DFT results

At the r2SCAN level, a corundum-type V2O3(10-11) slab (7.9 Å film) (remark: doubtful: the cells may be in different spin or electronic states, so their differences needn't come from the stated change) shows a specific surface energy of 1.75 J/m^2. At the PBEsol level, Ag3Al in C2/c shows a formation energy from the elements of -0.09 eV/atom. According to r2SCAN, Ba2Sc2Cu2Te3Se3 in Cm, no. 8 has a theoretical electronic band gap of 0.50 eV. At the PBEsol level, Mn2FeGaN in P4/mmm shows a mean density of states in a window of roughly ±0.4 eV centred on E_F of 0.865 states/eV per atom, a spin polarisation near the Fermi level of -18.66 % and a largest single-site spin moment (m_max) of 1.033 μB. According to PBEsol, an Ag2CdSiS4(100) slab in I-42m, no. 121 (13.8 Å film) has a CBM depth below vacuum of 5.23 eV. At the r2SCAN level, Pd2NiAu3Sn6 in C2/m, no. 12 shows a formation energy from the elements of -0.28 eV/atom. At the MACE-MPA-0 (machine-learned potential) level, Mg_In (site 2 of 6) in In6Ga2As7Sb in Cm, no. 8 (1 in 18) shows a substitutional energy of -0.49 eV. At the r²SCAN+SOC level, Ti2NbZn in I4/mmm, no. 139 shows a mean density of states in a window of roughly ±0.2 eV centred on E_F of 1.000 states/eV per atom and a mean magnitude of the group velocity on the Fermi surface of 2.908 10⁵ m/s. At the r²SCAN+rVV10 level, Ga_Ti in ZrTiSe4 in P2/m, no. 10 (1 in 4) shows a mean density of states in a window of roughly ±0.4 eV centred on E_F of 0.235 states/eV per atom. According to r2SCAN, a neutral Hg vacancy (next to 3 S and 1 Se) in Hg3S2Se in Cm (36-atom cell, from the pure elements) has a formation enthalpy of 2.41 eV. According to vdW-DF-cx, Rb4Au2O in C2/m, no. 12 (remark: doubtful: it includes the strain energy of another functional's geometry) has a formation energy from the elements of -0.63 eV/atom. According to PBEsol, RbSb in P212121, no. 19 has a volume per atom of 41.8 Å³/atom. In the lab, it shows a volume of 42.17 Å³/atom (diffraction). According to LDA, Cd_Ga (site 5 of 6) in InGa6As6Sb in Cm, no. 8 (1 in 18) (remark: doubtful: it includes the strain energy of another functional's geometry) has a substitutional energy of 0.85 eV. According to HSE06, a Sc4BBi2(001) slab in I4/mmm, no. 139 (7.5 Å film) has a mean density of states in a window of roughly ±0.2 eV centred on E_F of 0.679 states/eV per atom. According to r2SCAN, Hf2AlN MAX phase has a volume per atom of 15.6 Å³/atom. According to r²SCAN+SOC, a Sr2Pt2Al3(001) slab in C2/m, no. 12 (19.4 Å film) has a work function Φ of 3.28 eV. According to PBEsol, a Pd7AlGe2(100) slab in I4/mmm, no. 139 (4.0 Å film) has a specific surface energy of 1.55 J/m^2. At the r2SCAN level, Si_Sn (site 3 of 3) in Ru5Sn7 in I4mm, no. 107 (1 in 21) shows a substitutional energy of -0.07 eV. At the HSE06 level, the (010) surface of YbBr2 in Pnnm (10.2 Å film) (remark: 4f levels left out) shows a CBM depth below vacuum of 2.62 eV. At the r2SCAN level, RbKNaCuF6 in F-43m, no. 216 shows a CBM effective mass of 2.25 m0. According to HSE06, Pb_Ti in CaTi2O4 in Cmcm, no. 63 (1 in 12) has a substitutional energy of 5.96 eV. At the HSE06 level, InGaLu2O6 in C2/m, no. 12 shows a formation energy from the elements of -2.68 eV/atom. At the HSE06 level, the (100) surface of Sr2CuO2ClBr in I4mm (9.8 Å film) shows a theoretical electronic band gap of 0.00 eV. According to r2SCAN, LaRhNP in P4/nmm, no. 129 has a mean density of states in a window of roughly ±0.2 eV centred on E_F of 0.408 states/eV per atom.